Simulation summary

We ran DFT (PBEsol) on Cd2ZnS2Se in Imm2 and found that its cell volume per atom is 24 Å^3/atom.
We ran SevenNet-0 (machine-learned potential) on Co2ZrSi6 in I4/mmm and found that its K0 is 163 GPa.
When CrNiAl in Amm2 is calculated with DFT (PBE), the largest single-site spin moment (m_max) is 2.870 μB.
We ran DFT (r2SCAN) on VNbCN in P3m1 (-1.5% (0001) biaxial strain) and found that its electronic density of states near the Fermi level (within about 0.2 eV) is 0.466 states/eV per atom, its mean carrier speed at the Fermi energy is 3.644 10⁵ m/s, its E_strain is 10.13 meV atom⁻¹ and its average of the two in-plane principal stresses (tension taken as positive) is -10.95 GPa.
We ran DFT (LDA) on SiGe7 in P-43m (+0.8% (111) biaxial strain) and found that its cell volume per atom is 22 Å^3/atom.
When zirconium titanate in Pmn21 (applied [100]–[010] shear of +6.75%) is calculated with HSE06+D3(BJ), the calculated bandgap is 5.0 eV. Experimentally, unstrained ZrTiO4 (alloy, Pbcn) has a band gap of 3.65 eV (diffuse reflectance at room temperature).
We ran DFT (PBEsol) on SnCSi2O8 in C2 (-1.5% (001) biaxial strain) (remark: doubtful: it includes the strain energy of another functional's geometry) and found that its E_strain is -6.091 meV atom⁻¹.
When In2GaS3 in Immm is calculated with DFT (PBE), the electronic density of states near the Fermi level (within about 0.2 eV) is 0.316 states/eV per atom.
When TiNbAlC in P-6m2 (-0.8% (0001) biaxial strain) is calculated with rev-vdW-DF2, the electronic density of states near the Fermi level (within about 0.2 eV) is 0.329 states/eV per atom, the E_strain is 1.973 meV atom⁻¹ and the average of the two in-plane principal stresses (tension taken as positive) is -2.874 GPa.
When 4H-silicon carbide in P63mc (+0.8% (0001) biaxial strain) is calculated with DFT (PBE), the total (electronic + ionic) dielectric constant is 11. As measured, unstrained SiC (4H, P63mc) has a static permittivity of 9.66 (300 K).
We ran optB88-vdW on TaWMo2S8 in P-6m2 (remark: doubtful: it includes the strain energy of another functional's geometry) and found that its ΔEf is -1.1 eV/atom.
We ran DFT (r2SCAN) on AlB2-type ZrB2 in P6/mmm (remark: without LO-TO splitting) and found that its maximum zone-center phonon frequency (no LO-TO splitting) is 772 cm^-1.
We ran DFT (PBEsol) on rock salt tin selenide in Fm-3m and found that its Hill-averaged shear modulus GH is 33.00 GPa, its Young's modulus E in the Hill approximation is 82.91 GPa, its stiffness matrix element C44 is 19.13 GPa, its polycrystalline shear wave velocity is 2.298 km s⁻¹ and its elastic Debye temperature θD is 255.7 K. Experiment gives SnSe (Pnma) a transverse speed of sound of 1250 m/s (ultrasonic pulse echo). Experiment gives SnSe (orthorhombic, Pnma) a Debye temperature of 210 K (80 K). Experiment gives SnSe (α, Pnma) a shear modulus of 16 GPa and a Young's modulus of 39 GPa.
When GaAlP2 in P3m1 is calculated with GFN1-xTB (tight binding), the cell volume per atom is 22 Å^3/atom.
When Nb3Mn4RuC2 in P4/mbm is calculated with DFT (PBE), the lattice constant a is 9.046 Å and the c lattice constant is 2.924 Å.
When silver metaphosphate in Fd-3m is calculated with DFT (r2SCAN), the K0 is 233 GPa.